## tin silicide (SnSi9) in I-4m2, no. 119
r2SCAN+rVV10 results
B0: 91 GPa

## GeAs in C2/m
HSE06 results
computed smallest direct band-gap energy Eg,dir: 1.63 eV
computed band gap with SOC: 1.62 eV
experiment: band gap = 0.8 eV (monoclinic layered, single crystal, 77 K, scanning tunnelling spectroscopy)

## nickel zinc aluminum germanide (Ni4ZnAl2Ge) in I4/mmm, no. 139
r2SCAN results
density: 7.53 g/cc
decomposition energy (negative if stable): 38 meV per atom
cohesive energy (E_coh): 4.32 eV/atom
electronic DOS g(EF): 0.42 per eV per atom

## Bi(HSeO3)(SeO3) in Cc
DD-RSH-CAM with spin-orbit coupling results
computed energy band gap: 5.38 eV

## sodium indium hydride (NaInH4) in Cmcm, no. 63
r2SCAN results
cell volume per atom: 14.9 Å³/atom

## RhGe in Pnma, (111) surface
r2SCAN results
specific surface energy: 1.56 J m-2

## Li17MnTiTa17O36 in Cm, no. 8
r2SCAN results
B0: 176 GPa

## cesium gold hydride (Cs2AuH2) in R-3m, no. 166, (10-17) face
r2SCAN+rVV10 results
remark: perhaps lowered by a distortion
specific surface energy: 0.11 J m-2

## calcium copper nickel oxide (Ca7Cu8NiO16) in Fmm2, no. 42
r2SCAN+U results
largest site-resolved magnetic moment: 1.69 Bohr magnetons
magnetization: 0.00 T
E(lowest non-FM order) − E(FM): -2 meV per magnetic atom

## potassium lanthanum thorium telluride (KLaTh2Te4) in R-3m, no. 166
PBEsol results
density: 7.19 g/cc
decomposition energy (negative if stable): 56 meV per atom
electronic DOS g(EF): 0.59 per eV per atom

## indium gallium iodide (InGaI4) in Pnna, no. 52, (110) face
r2SCAN+rVV10 results
specific surface energy: 0.17 J m-2

## BeSiAs2 in Pca21, no. 29
HSE06 results
total magnetic moment per atom: 0.00 μB/atom

## KH2S3 in P1, no. 1
r2SCAN+rVV10 results
heat of formation: -0.47 eV/atom

## La2Au intermetallic in Pnma, no. 62
r2SCAN results
total magnetic moment per atom: 0.00 μB/atom

## Mn2Pd3Pb intermetallic in Pmmm, no. 47
r2SCAN results
cell volume per atom: 16.8 Å³/atom

## rubidium magnesium zinc arsenide (Rb3Mg2ZnAs3) in Pmmn, no. 59
r2SCAN with spin-orbit coupling results
valence-band-edge spin splitting calculated with r²SCAN: 0.000 meV
r2SCAN k-linear spin-splitting coefficient at the VBM: 0.00 eV Å
Rashba-like share of the spin pattern at the top of the valence band (r2SCAN meta-GGA): 0.00 %
CB-edge spin splitting Δc from r2SCAN: 0.000 meV
linear-in-k spin-splitting parameter of the conduction band edge from r²SCAN: 0.00 eV Å